Calculated properties

Compound; Symmetry; System; Functional; Remark; Calculated smallest direct gap [eV]; experimental value
PbS2; Pnnm; -; evGW0@PBEsol; -; 1.486; -
NaMg₂AlS₄(100); I-42m; 9.0 Å film; HISS; -; 3.503; -
SnTeS₄; P2/m; 2D slab, 1 layer; HSE06+D3; -; 1.680; -
TiSnS3Se; Cm; -; HISS; doubtful; 1.617; -
Pb₂CdSTe₂(11-20); P-3m1; 10.8 Å film; HSE06 hybrid DFT; -; 1.486; -
CsKS; P4/nmm; (100) surface, 15.1 Å film; DFT-LDA; -; 1.756; -
ordered W₀.₇₅Mo₀.₂₅S₂; Pm; 2D slab, 1 layer; HSE06+D3(BJ); -; 2.277; W0.75Mo0.25S2 (alloy, P63/mmc): band gap = 2.27 eV (1 layer, 300 K, scanning tunnelling spectroscopy)
CdAlSbSe; R3m; -; r²SCAN+D4; -; 0.932; -
H₃OBr; R3m; 2D slab, 2 layers; DFT-LDA; -; 4.585; -
YScInN₃(010); Pmmn; 7.1 Å film; DFT (PBEsol); -; 1.383; -
K3Cl2I; P-3m1; (11-20) surface, 9.2 Å film; HSE06 hybrid DFT; -; 4.561; -
Sn₅S₆(010); C2/m; 16.9 Å film; optB86b-vdW; -; 0.316; -
VFe4AlSi2; R-3m; -; HSE06 hybrid DFT; -; 1.703; -
CaMgP₂Se₆; R3; 2D slab, 2 layers; HSE06+D3; -; 3.163; -
Na3LuCl6; R-3; (11-20) surface, 14.0 Å film; HSE06 hybrid DFT; -; 5.972; -
Mo₂N₃(010); Cm; 4.3 Å film; HSE06 hybrid DFT; -; 0.482; -